lithium nitrate (space group No. 167) by vdW-DF2 (remark: without LO-TO splitting) -> highest phonon wavenumber at q = 0 (without LO–TO splitting) 1220 cm^-1; vs lab value: highest zone-centre phonon 1385 cm⁻¹ (single crystal, polarized Raman spectroscopy)
Co2NiAl3 (space group C2/m) by DFT (LDA) -> electronic DOS in a window of about ±0.2 eV centered on the Fermi energy 0.463 states/eV per atom
TaRuP (space group F-43m) by DFT-PBEsol -> theoretical VBM–CBM gap 0.5 eV
MgInCl$_{3}$ (space group Pm-3m) by DFT-HSE06 -> theoretical smallest direct gap 4.387 eV
TlScTe2 (space group R3m) by BLYP (remark: without LO-TO splitting) -> highest phonon wavenumber at q = 0 (without LO–TO splitting) 207 cm^-1
AlAs by DFT-PBEsol -> lattice thermal conductivity at 300 K, averaged over x, y and z 74.86 W/mK, κ$_{l}$,avg (300 K, no isotope scattering) 74.86 W/mK; vs lab value: thermal conductivity 84 W/(m K) (bulk, approximate value)
LuPd2Ag (space group C2/m) by DFT-r2SCAN -> lattice parameter along the a axis 5.955 Å, unit cell dimension b 5.958 Å, c-axis length 3.883 Å, volumetric mass density 11.95 g cm⁻³, average nearest-neighbor distance ⟨d$_{NN}$⟩ 2.863 Å, avg. distance from Ag to its 12 NNs 2.902 Å
Nb$_{5}$MoSn$_{2}$ (space group P-4m2) by DFT (LDA) (remark: doubtful: it includes the strain energy of another functional's geometry) -> formation energy -0.2 eV/atom
W$_{3}$Pt$_{6}$CoCu$_{2}$ (space group Cmmm) by SevenNet-l3i5 (machine-learned potential) -> formation energy -0.2 eV/atom
InAl$_{3}$P$_{2}$Bi$_{2}$ (space group Amm2) by DFT-PBEsol -> Debye characteristic temperature from elastic data 251.1 K
W$_{3}$MoS$_{4}$Te$_{4}$ (space group P3m1), -3% biaxial strain in the (0001) plane by rVV10 -> lowest zone-centre optic mode frequency (negative when imaginary) 14.88 cm^-1
SrAl2Sb2 (space group R-3m) by OFR2 (remark: doubtful: it includes the strain energy of another functional's geometry) -> formation energy -0.5 eV/atom